First-principles data

crystal; symmetry; case; experimental value; functional; remark; highest-frequency Γ mode without LO–TO splitting [cm^-1]
B2AsSb; P3m1, No. 156; -; -; SevenNet-0 (machine-learned potential); without LO-TO splitting; 637
ZnSnSi2O7; C2, No. 5; -; -; rigid-ion Morse (force field); without LO-TO splitting; 1004
cotunnite strontium fluoride; -; applied [001]–[010] shear of +2.4%; unstrained SrF2 (fluorite, Fm-3m): highest zone-centre phonon 383 cm⁻¹ (300 K); DFT-PBE; without LO-TO splitting; 354
cobalt chloride; -; sheet, uniaxial strain of +1% in the sheet plane, transverse to the shortest primitive vector; -; DFT-PBE; without LO-TO splitting; 243
hafnium disulfide; -; sheet, +3% in-plane uniaxial strain perpendicular to the shortest lattice vector, other dimensions fixed; -; DFT-PBEsol; without LO-TO splitting; 316
AgLiTaNbO6; R3, No. 146; -; -; SevenNet-l3i5+D3(BJ) (machine-learned potential); without LO-TO splitting; 750
Na2V3S6Te; P-62m, No. 189; -; -; PET-MAD-S 1.6 (machine-learned potential); without LO-TO splitting; 464
Zr3Sn; Fm-3m, No. 225; -; -; DFT-r2SCAN; without LO-TO splitting; 180
WHfO4; Cmmm, No. 65; -; -; PET-OMat-S (machine-learned potential); "doubtful: it relaxed to a cell whose proportions differ from the given one's by over 8%; without LO-TO splitting"; 736
V2Se5; I4/mmm, No. 139; -; -; PET-MAD-S 1.6 (machine-learned potential); without LO-TO splitting; 291
4H-Ge; P63/mmc; +0.75% biaxial strain in the (0001) plane; unstrained Ge (Fd-3m): highest zone-centre phonon 301 cm⁻¹ (Raman spectroscopy); Tersoff (force field); without LO-TO splitting; 328
carbon; Fmmm, No. 69; [100] axis strained by +2%, remaining dimensions unchanged; C (Fmmm): highest zone-centre phonon 1584 cm⁻¹ (nanostructure, Raman); rev-vdW-DF2; without LO-TO splitting; 1519